With HSEsol+SOC, we obtain for a film, in (001) orientation, of Au2Cu3 (t ≈ 15 Å, outermost Au atoms replaced with Ag) a work function φ of 4.18 eV.
With SG4, we obtain for the (100) surface of Ta3Mo8 [C2/m] (11.3 Å film) a calculated electronic band gap of 0.00 eV.
Calculations on a (10-10) slab of trigonal Ni3Au2CuSn6 [P-31m] (d_slab = 12.2 Å) with r2SCAN+rVV10 yield a DOS within ~0.2 eV of EF of 0.527 states/eV per atom.
Calculations on a neutral Sc vacancy (next to 6 S) in Sc4SbS3 [P63/mmc] (48-atom cell) with PBEsol yield a DOS within ~0.4 eV of EF of 0.488 states/eV per atom.
Calculations on a (11-20) slab of rhombohedral Pt2CuZn [R-3m] (d_slab = 5.5 Å) with r2SCAN yield a work function φ of 4.72 eV.
Calculations on a neutral vacancy on the Ti sublattice (V_Ti) in rhombohedral Ti2Al2Hf2C5 [R-3m] (supercell size: 33 atoms) with HSE06 yield a DOS within ~0.4 eV of EF of 0.106 states/eV per atom.
With rVV10, we obtain for neutral interstitial Ba (Ba_i) in tetragonal BaHAt [P4/nmm] (supercell size: 24 atoms) (remark: doubtful: the moment doesn't fit the electron count, so bands are partly filled on this k-mesh) a net spin magnetic moment per cell of 1.482 μB and a largest local spin magnetic moment μ_spin of 0.111 μB.
Calculations on a (110) slab of tetragonal TaSe4 [P4/mcc] (d_slab = 8.3 Å) with r2SCAN yield a surface energy of 0.07 J/m2.
With PBEsol, we obtain for trigonal Sr2Ag6In [P-3m1] a B0 of 62 GPa.
With r2SCAN+rVV10, we obtain for a substitutional Pb impurity at the In site (Pb_In) in tetragonal CdIn2Se4 [I41/amd] (substituted fraction x = 1/8) a substitution energy E_sub of 1.28 eV.
With DD-r2SCANH, we obtain for a neutral vacancy on the C sublattice (V_C) in tetragonal RbLaSiC4N8 [I-4] (supercell size: 30 atoms) a calculated largest energy gap near the Fermi level of 4.420 eV, a calculated HOMO-LUMO energy gap ΔEHL of 4.420 eV, a net spin magnetic moment per cell of 2 μB and a largest local spin magnetic moment μ_spin of 0.725 μB.
Calculations on a substitutional Cr impurity at the Ta site (Cr_Ta) (site 1 of 2) in 6R-TaS2 [R3m] (substituted fraction x = 1/8) with HSE06 yield a DOS within ~0.4 eV of EF of 0.257 states/eV per atom, a spin polarisation near the Fermi level of -10.43 %, a net spin magnetic moment per cell of 4.22 μB and a largest local spin magnetic moment μ_spin of 2.816 μB.
Calculations on the neutral H interstitial (H_i) in tetragonal Pd3Sn [I4/mmm] (supercell size: 32 atoms) with r2SCAN yield a DOS within ~0.4 eV of EF of 0.354 states/eV per atom.
With HSE06, we obtain for hexagonal Sc2AsTe [P63/mmc] a DOS within ~0.4 eV of EF of 0.392 states/eV per atom.
With PBEsol, we obtain for a (110) slab of orthorhombic In4HgSe3 [Pmn21] (d_slab = 12.0 Å) a CBM depth below vacuum of 3.96 eV.
With HISS, we obtain for a (010) slab of monoclinic CsZnInP2 [C2/m] (d_slab = 8.3 Å) an ionization energy of 4.22 eV.
Calculations on Ag substituting for Ru (site 2 of 3) in Ru5Ni3 [P-6m2] (5% Ag) with r2SCAN yield a DOS within ~0.4 eV of EF of 1.199 states/eV per atom.
Calculations on monoclinic As2Se3 [C2/m] with rev-vdW-DF2 yield a unit cell dimension a of 13.44 Å, a b lattice parameter of 3.780 Å and a cell parameter along the c axis of 9.403 Å. Experiment gives As2Se3 (C2/m) a = 13.37, b = 3.73, c = 9.31 Å (powder, diffraction, on the paper's own axes).
With HISS, we obtain for cubic ZrCu2Ga [Fm-3m] a calculated electronic band gap of 0.00 eV.
Calculations on the (110) surface of ThSi2-type YSi2 [I41/amd] (8.3 Å film) with r2SCAN yield a calculated electronic band gap of 0.00 eV. As measured, bulk YSi2 (phase not stated) has a band gap of 0 eV (metallic, no gap).
With LDA, we obtain for a substitutional Ir impurity at the Rh site (Ir_Rh) in cubic CaAgRhH6 [F-43m] (substituted fraction x = 1/4) (remark: doubtful: it includes the strain energy of another functional's geometry) a substitution energy E_sub of -0.34 eV.
With PBEsol, we obtain for a (100) slab of tetragonal Sr2CuCrO3S [P4/nmm] (d_slab = 3.9 Å) a CBM depth below vacuum of 1.61 eV.
Calculations on a substitutional Si impurity at the Te site (Si_Te) (3-fold site) in rhombohedral GeBi2Te4 [R-3m] (6.25% Si-doped) with rVV10 (remark: doubtful) yield a net spin magnetic moment per cell of 0.289 μB and a largest local spin magnetic moment μ_spin of 0.054 μB.
Calculations on a neutral vacancy on the Y sublattice (V_Y) (next to 2 N and 4 O) in rhombohedral Y3NO3 [R-3m] (supercell size: 28 atoms) with PBEsol+SOC (remark: doubtful: the moment doesn't fit the electron count, so bands are partly filled on this k-mesh) yield a net spin magnetic moment per cell of 2.467 μB, a largest local spin magnetic moment μ_spin of 0.668 μB and a maximum on-site orbital magnetic moment (absolute value) of 0.004 μB.